Computed values

crystal, symmetry, theory, average volume per atom [Å³ per atom], observed
Ta3Sb, Pm-3m, rSCAN, 18.5, Ta3Sb (Pm-3n): volume = 18.24 Å³/atom (diffraction)
FeC2, No. 59, PET-OMat-S (machine-learned potential), 7.6, -